{"formula": "CaMg2H6", "sg": "P4/mmm", "xc": "PBEsol", "static k value": 12.9}
{"formula": "In3TeS2", "sg": "C2/m", "xc": "PET-OMAD-S+D3(BJ) (machine-learned potential)", "atomic volume [Å³ per atom]": 27.8}
{"formula": "NbMo2Se2Te4", "sg": "P3m1", "case": "-3% biaxial strain in the (0001) plane", "xc": "r2SCAN", "D(E) averaged from about 0.2 eV below to about 0.2 eV above E_F [states/eV per atom]": 0.511}
{"formula": "Cd3Pt4Hg", "sg": "I4/mmm", "case": "on the lattice of Cd3Pt4Zn", "xc": "PET-OMAD-S (machine-learned potential)", "lowest optical-branch frequency at the BZ center (negative for an imaginary mode) [cm⁻¹]": 80.36}
{"formula": "B6Ge", "sg": "R-3m", "xc": "PBEsol", "D(E) averaged from about 0.4 eV below to about 0.4 eV above E_F [states/eV per atom]": 0.151, "shear modulus (VRH average) [GPa]": 76.40, "isotropic Young's modulus in the Voigt–Reuss–Hill (VRH) scheme [GPa]": 198.3, "single-crystal elastic constant C11 [GPa]": 375.8, "single-crystal elastic constant C12 [GPa]": 131.1, "single-crystal elastic constant C13 [GPa]": 68.52}
{"formula": "SnNi3Ge2", "sg": "P6/mmm", "xc": "PET-OMat-S (machine-learned potential)", "shear modulus (VRH average) [GPa]": 68.34, "isotropic Young's modulus in the Voigt–Reuss–Hill (VRH) scheme [GPa]": 174.2, "single-crystal elastic constant C11 [GPa]": 230.5, "single-crystal elastic constant C12 [GPa]": 110.1, "single-crystal elastic constant C13 [GPa]": 55.70, "single-crystal elastic constant C33 [GPa]": 256.2}
{"formula": "Zn2SiO4-III", "sg": "Pnma", "case": "-0.5% biaxial strain in the (010) plane", "xc": "r2SCAN", "remark": "without LO-TO splitting", "highest optical phonon frequency at Γ [cm⁻¹]": 1028}
{"formula": "Li2ScTlS2Se2", "sg": "P1", "case": "-0.75% uniaxial strain along [010]", "xc": "HSE06", "calculated smallest direct gap [eV]": 2.864, "strain energy [meV/atom]": 0.090, "tension-positive uniaxial stress [GPa]": -0.149}
{"formula": "Cs2Ag2HfSe2S2", "sg": "C2", "xc": "EV93", "m_e* [m_0]": 0.41}
{"formula": "stannite Cu2HgGeTe4", "xc": "r2SCAN", "single-crystal elastic constant C44 [GPa]": 30.64, "VRH Poisson's ratio": 0.310, "polycrystalline longitudinal sound velocity [km/s]": 3.492, "polycrystalline transverse sound velocity [km/s]": 1.831, "Debye temperature from elastic constants [K]": 199.1}
{"formula": "RbLiSnCl6", "sg": "P312", "xc": "BLYP", "remark": "doubtful: it includes the strain energy of another functional's geometry", "heat of formation [eV per atom]": -1.42}
{"formula": "Rb2TeO4 (rubidium tellurate)", "sg": "I4/mmm", "xc": "LDA", "remark": "doubtful: it includes the strain energy of another functional's geometry", "heat of formation [eV per atom]": -1.70}
{"formula": "Zn2InGa3O8", "sg": "R-3m", "xc": "HSE06", "calculated E_gap [eV]": 3.80}
{"formula": "HfTiAl6", "sg": "P-6m2", "xc": "PBEsol", "heat of formation [eV per atom]": -0.32}
{"formula": "TiNi4Al5", "sg": "P4/mmm", "xc": "LDA", "calculated E_gap [eV]": 0.00}
{"formula": "AgGaSe2", "sg": "P-4m2", "case": "+1.6% uniaxial strain along [110]", "xc": "HSE12", "calculated E_gap [eV]": 1.22, "experimental value": "unstrained AgGaSe2 (I-42d): band gap = 1.83 eV"}